## InGa3PAs3 (Pmm2), -3% uniaxial strain along [010]
PET-OMAD-S (machine-learned potential) results
average volume per atom: 23.0 Å³ per atom

## Li-Mg-Au-Sn compound LiMgAuSn (#216)
DFT-PBEsol results
average volume per atom: 18.0 Å³ per atom
measured: volume 16.89 Å³/atom (diffraction)

## ordered Ga0.75Al0.25N (#8), +3% biaxial strain in the (100) plane
GFN1-xTB (tight binding) results
average volume per atom: 13.4 Å³ per atom

## ordered Sc0.75Al0.25N (#139)
DFT-r2SCAN results
average volume per atom: 10.7 Å³ per atom

## Ga4AlAs4Sb (#44), -1.2% uniaxial strain along [001]
DFT-PBEsol results
average volume per atom: 24.3 Å³ per atom

## CrTi2VC4 (C2/m), +1.6% biaxial strain in the (100) plane
DFT-PBEsol results
average volume per atom: 9.3 Å³ per atom

## BaSnO2 (barium tin oxide) (#99), -0.75% biaxial strain in the (001) plane
DFT (LDA) results
remark: doubtful: it relaxed to a cell whose proportions differ from the given one's by over 8%
average volume per atom: 17.3 Å³ per atom

## Au2HgSiTe4 (#121)
DFT-r2SCAN results
average volume per atom: 31.0 Å³ per atom